DFT results

AlMnCrTi in F-43m; PBEsol; magnetic moment per atom: 0.9 μB per atom
MnCsAs in P4/nmm, V_Cs^{×}, 24-atom simulation cell; HSE06 (remark: doubtful: this method may have relaxed the cell to another structure than the given one); density of states N(E) averaged over approximately EF ± 0.4 eV: 0.339 states/eV per atom
MnPdSrGe2(100) surface in I-4m2, 8.5 Å thick layer; HISS; density of states N(E) averaged over approximately EF ± 0.2 eV: 0.347 states/eV per atom; near-EF spin polarization: 28.53 %; max. atomic spin moment ms: 4.176 Bohr magnetons
PtRh2V3 in P4/mmm; HSEsol; density of states N(E) averaged over approximately EF ± 0.2 eV: 0.726 states/eV per atom
Pd2Pt3Fe4(001) surface in C2/m, 7.7 Å thick layer; TM; density of states N(E) averaged over approximately EF ± 0.2 eV: 0.714 states/eV per atom; near-EF spin polarization: -59.00 %; max. atomic spin moment ms: 3.251 Bohr magnetons
barium hexaboride in Pm-3m, Sr_Ba, site fraction 1/8; PBEsol0 (remark: doubtful: the cell isn't fully relaxed); calculated max. energy gap near EF: 0.902 eV; calculated E_gap (HOMO-LUMO): 0.902 eV
ZrRhGe in Pnma, (010) surface, 4.0 Å film; LDA; electron work function: 4.7 eV
ordered Mg0.5Zn0.5S0.75Se0.25 in Pm, P_S (site 1 of 3), site fraction 1/12; HSE06; calculated max. energy gap near EF: 2.122 eV; calculated E_gap (HOMO-LUMO): 0.963 eV; total spin moment per cell: 1 Bohr magnetons; max. atomic spin moment ms: 0.408 Bohr magnetons
ZrTi4Mn in C2/m, (110) surface, 7.8 Å film; PBEsol (remark: doubtful: the cells may differ in a second way, such as a distortion that only some of them made, so their differences needn't come from the stated change); surface energy σ: 1.8 J m⁻²
CaRhSiN in P4/nmm, (100) surface, 3.9 Å film; r2SCAN+D3(BJ) (remark: doubtful: the gap is so narrow that the bands may be crossed or inverted); calculated minimum direct band gap: 0.360 eV
Ru6TaHf5(001) surface in Immm, 20.3 Å thick layer; r2SCAN+SOC; density of states N(E) averaged over approximately EF ± 0.2 eV: 0.435 states/eV per atom
Ga2InAs2Sb(100) surface in I-4m2, 6.3 Å thick layer; r²SCAN; calculated minimum direct band gap: 0.650 eV
Pt5Cu6 in P1, neutral B interstitial, 33-atom cell; PBEsol; density of states N(E) averaged over approximately EF ± 0.4 eV: 0.595 states/eV per atom
Ag3In in C2/m, Pb substituting for In, 1 in 8; r²SCAN; density of states N(E) averaged over approximately EF ± 0.4 eV: 0.300 states/eV per atom
GaZnFe4(100) surface in C2/m, 10.5 Å thick layer; MACE-MPA-0 (machine-learned potential); surface energy σ: 2.2 J m⁻²
BiAs3S6 in P21/m, sheet, 1 layer; LDA (remark: doubtful: it includes the strain energy of another functional's geometry); formation enthalpy: -0.2 eV atom⁻¹
Al2GaAs3(100) surface in Pmn21, 4.0 Å thick layer; PBEsol; ionization potential: 5.5 eV
Ga6Mg2Ba in Immm, In_Ga (3-fold site), site fraction 1/24; LDA (remark: doubtful: it includes the strain energy of another functional's geometry); substitutional energy: 0.5 eV
La5CuBi3 in P63/mcm, Gd substituting for La (8-fold site), 1 in 20; r²SCAN; near-EF spin polarization: 7.72 %; max. atomic spin moment ms: 7.813 Bohr magnetons
TaZr3Se7Te in Cm, atomically thin sheet, 2 ML; r2SCAN+rVV10; cleavage energy: 0.3 J m⁻²
Mn3Ba2As2O2 in I4/mmm; r²SCAN (remark: not the ground state; doubtful: it relaxed to a cell whose proportions differ from the given one's by over 8%); magnetic moment per atom: 1.6 μB per atom
FeMnCaSi2(100) surface in I-4m2, 7.7 Å thick layer; r²SCAN; average nearest-neighbour interatomic distance: 2.470 Å; slab thickness d between the centres of the outermost atoms: 6.071 Å; minimum distance between any two atoms: 2.289 Å
NbTa2Se6H3 in Cm; HSE06+D3; VRH shear modulus G: 30.99 GPa; Young's modulus E in the Hill approximation: 76.25 GPa; excess enthalpy over a mechanical mixture of R3m TaSe2H and R3m NbSe2H: -0.968 meV per atom; Poisson's ratio from the Hill-averaged bulk and shear moduli: 0.230
Pb5Sn2Se7 in C2/m, (010) surface, 13.4 Å film; PBEsol; average nearest-neighbour interatomic distance: 2.826 Å; slab thickness d between the centres of the outermost atoms: 12.27 Å; minimum distance between any two atoms: 2.723 Å
Pd4SrSi4, slab model of the (100) surface, ≈8-Å-thick layer with the outermost Pd substituted by Pt, indices in the ordered crystal's lattice basis; SG4; electron work function: 4.3 eV
wurtzite InN in P63mc, Nb substituting for In, 1 in 18; LDA (remark: doubtful: it includes the strain energy of another functional's geometry); substitutional energy: -1.4 eV
CoNbGe(001) surface in Pnma, 14.2 Å thick layer; r²SCAN; average nearest-neighbour interatomic distance: 2.438 Å; slab thickness d between the centres of the outermost atoms: 12.72 Å; minimum distance between any two atoms: 2.297 Å
Au2La3Si4(001) surface in C2/m, 8.3 Å thick layer; WC; density of states N(E) averaged over approximately EF ± 0.2 eV: 0.696 states/eV per atom
CsCl-type cesium auride in Pm-3m; BLYP; V/N: 47 Å³ per atom [expt.: volume = 38.71 Å³/atom (diffraction)]
Al3RhRu3Ti(110) surface in P4mm, 4.2 Å thick layer; PBEsol; electron work function: 4.8 eV
Hf3Sn2S5Se5 in P3m1, In substituting for Sn (site 2 of 2), 1 in 6; PET-OMat-S (machine-learned potential) (remark: doubtful: it includes the strain energy of another functional's geometry); substitutional energy: 0.3 eV
Rh4RuHf5, slab model of the (110) surface, ~9 Å thick, outermost Rh replaced by Co; SOGGA; density of states N(E) averaged over approximately EF ± 0.2 eV: 0.635 states/eV per atom